When MgZnSn2O6 (space group R3) is calculated with PBEsol, the calculated band gap is 1.83 eV.
When RuCo2Si6 (space group P-3m1) is calculated with PBE, the density of states within about 0.2 eV of the Fermi level is 0.350 states/eV per atom.
We ran PBEsol on CuPt-ordered AlGaAs2 (space group R3m) and found that its shear modulus (Hill average) is 41.13 GPa and its Young's modulus (Hill average) is 103.4 GPa.
We ran PBEsol on BVO4 (space group I-4) (uniaxially strained by +1.6% along [110], zero transverse strain) (remark: without LO-TO splitting) and found that its highest zone-center phonon frequency is 1087 cm⁻¹.
We ran LDA (VWN) on Nb4S5Se3 (space group P3m1) (remark: doubtful) and found that its density of states within about 0.4 eV of the Fermi level is 0.704 states/eV per atom.
When Sr2NbTiO6 (space group P4/mmm) is calculated with MACE-MPA-0 (machine-learned potential) (remark: without LO-TO splitting), the highest zone-center phonon frequency is 562 cm⁻¹.
As measured, unstrained BiTe (P-3m1) has a volume of 33.94 Å³/atom (diffraction). We ran PBE+D3(BJ) on BiTe (space group P-3m1) (+2.4% biaxial strain in the (0001) plane) and found that its volume is 34.3 Å³ per atom.
We ran PBEsol on CoRuAl2 (space group P4/mmm) (-1.5% [001] uniaxial strain) and found that its lattice constant a is 2.927 Å, its lattice constant c is 5.706 Å, its density is 7.268 g/cm³, its mean distance to the nearest neighbour is 2.502 Å, its shortest distance from Ru to its first shell of neighbours is 2.538 Å and its longest distance from Ru to its first shell of neighbours is 2.538 Å.
We ran PBEsol on Mg2AsI (space group R3m) and found that its lattice constant a is 4.420 Å, its lattice constant c is 22.14 Å, its density is 3.331 g/cm³, its mean distance to the nearest neighbour is 2.609 Å, its shortest distance from I to its first shell of neighbours is 2.941 Å and its longest distance from I to its first shell of neighbours is 3.305 Å.
When AgBiO2 (space group P4mm) (under 6 GPa) is calculated with PBEsol, the lattice constant a is 4.010 Å, the lattice constant c is 3.423 Å, the density is 10.53 g/cm³, the mean distance to the nearest neighbour is 2.271 Å, the shortest distance from Ag to its first shell of neighbours is 2.304 Å and the longest distance from Ag to its first shell of neighbours is 2.304 Å.
When TaNbN2 (space group Pmm2) ((100) in-plane biaxial strain of -1.2%) is calculated with PBE, the longest distance from Ta to its first shell of neighbours is 2.227 Å and the strain normal to the (100) plane is 0.438 %.
When 1T-PtSe2 (space group P-3m1) (+1% biaxial strain in the (0001) plane) is calculated with vdW-DF-cx, the lowest optical phonon at the zone centre (negative if imaginary) is 160.2 cm⁻¹.
In experiments on Cs2LiYCl6 (Fm-3m), the band gap is 7.5 eV (estimate from optical spectroscopy). We ran HSE06 on CLYC (space group I4/mmm) and found that its calculated band gap is 6.38 eV.
When CdZn2SSe2 (space group P3m1) (at 1.5 GPa) is calculated with HSE06@PBE, the calculated smallest direct gap is 2.309 eV.
When CSi9 (space group I-4) (+1.5% shear strain between [100] and [001]) is calculated with GFN1-xTB (tight binding), the energy relative to the unstrained cell is 0.946 meV/atom and the shear stress is 1.048 GPa.
When Li4CaMgSi2 (space group R3m) ((0001) in-plane biaxial strain of -2%) is calculated with PBEsol, the strain normal to the (0001) plane is 3.144 %.